DFT results

tetragonal NiRh4Al5 in P4/m; PET-OMat-S (machine-learned potential); average volume per atom 13.3 Å³ per atom
monoclinic Mn2IrCo in C2/m, +2% biaxial strain in the (001) plane; PET-OMat-S (machine-learned potential) (remark: not the ground state); average volume per atom 12.3 Å³ per atom
monoclinic W4SeS7 in Cm, -1.6% biaxial strain in the (100) plane; GFN1-xTB (tight binding); average volume per atom 16.8 Å³ per atom
tetragonal SnGe in I-4m2, -1% uniaxial strain along [110]; PET-MAD-S 1.6 (machine-learned potential); average volume per atom 23.3 Å³ per atom
alpha-CsPbI3; LDA; average volume per atom 46.5 Å³ per atom; vs measured: CsPbI3 (Pnma): volume = 44.39 Å³/atom (293 K, diffraction)
TiMoAl2 in Pmmm, at 3 GPa; EAM (force field); average volume per atom 16.8 Å³ per atom
Co2Ni3Cu2 in R3m, -1% biaxial strain in the (0001) plane; PBE; average volume per atom 11.0 Å³ per atom
orthorhombic In2GaAlAs4 in Pmm2; LDA; average volume per atom 24.7 Å³ per atom
trigonal InAlNSb in P3m1; PBE; average volume per atom 22.2 Å³ per atom
rhombohedral LuNiFeO4 in R3m, +1.2% biaxial strain in the (0001) plane; PBE; average volume per atom 11.9 Å³ per atom
hexagonal TaC in P63/mmc, started as NiAs type; r2SCAN+rVV10; average volume per atom 11.6 Å³ per atom; vs measured: TaC (Fm-3m): volume = 11.04 Å³/atom (diffraction)
trigonal Ga3InSb4 in P3m1; PBEsol; average volume per atom 30.0 Å³ per atom